tetragonal AlBa<sub>2</sub>O<sub>6</sub>Ta (space group P4/mmm, No. 123) by DFT (PBEsol) => V/N 12.8 A^3/atom
hexagonal Ag<sub>2</sub>La (space group P6/mmm, No. 191) by DFT (PBEsol) => V/N 23.4 A^3/atom
trigonal Bi<sub>2</sub>NiZn (space group P-3m1, No. 164) by DFT (PBE) => V/N 22.4 A^3/atom
orthorhombic Pb<sub>3</sub>Se<sub>2</sub>Te (space group Immm, No. 71) by PET-OMAD-S (machine-learned potential) => V/N 30.1 A^3/atom
orthorhombic ordered Cd<sub>0.5</sub>Zn<sub>0.5</sub>HF (space group Cmmm, No. 65), under 10 GPa pressure by SevenNet-0 (machine-learned potential) => V/N 10.8 A^3/atom
rhombohedral AgO<sub>6</sub>SbSn<sub>2</sub> (space group R3, No. 146) by DFT (PBE) => V/N 14.9 A^3/atom
Ga3P2As (space group P-3m1) by PET-OMAD-S (machine-learned potential) => V/N 17.2 A^3/atom
tetragonal GeO<sub>4</sub>Zr (space group I-4m2, No. 119), under 8 GPa pressure by DFT (PBE) => V/N 12.3 A^3/atom [expt.: GeO4Zr (I41/a) at ambient pressure: volume 10.41 Å³/atom (diffraction)]
trigonal NbS<sub>2</sub> (space group P-3m1, No. 164) by PBE+D3(BJ) => V/N 18.2 A^3/atom
orthorhombic ordered W<sub>0.75</sub>Mo<sub>0.25</sub>S<sub>2</sub> (space group Imm2, No. 44) by PBE+D3(BJ) => V/N 17.4 A^3/atom
trigonal ordered Sn<sub>0.5</sub>Ge<sub>0.5</sub> (space group P3m1, No. 156), uniaxially strained by -2.4% along [0001] by DFT (PBEsol) => V/N 28.2 A^3/atom
tetragonal CNZr<sub>2</sub> (space group P4/mmm, No. 123), under biaxial strain of -1.2% in the (001) plane by SevenNet-l3i5 (machine-learned potential) => V/N 12.6 A^3/atom
tetragonal BaMnSb<sub>2</sub> (space group I4/mmm, No. 139), uniaxially strained by -0.75% along [001] by r2SCAN+rVV10 => V/N 30.3 A^3/atom [expt.: unstrained BaMnSb2 (I4/mmm): volume 31.22 Å³/atom (diffraction)]
orthorhombic C<sub>4</sub>LiSn<sub>2</sub> (space group Amm2, No. 38) by DFT (PBE) => V/N 15.7 A^3/atom
BiSbS3 (space group R3m), +3% uniaxial strain along [1-100] by vdW-DF-cx => V/N 25.1 A^3/atom
tetragonal HLiO (space group P4/nmm, No. 129), uniaxially strained by -0.75% along [100] by PBE+D3(BJ) => V/N 8.3 A^3/atom [expt.: unstrained HLiO (P4/nmm): volume 9.08 Å³/atom (diffraction)]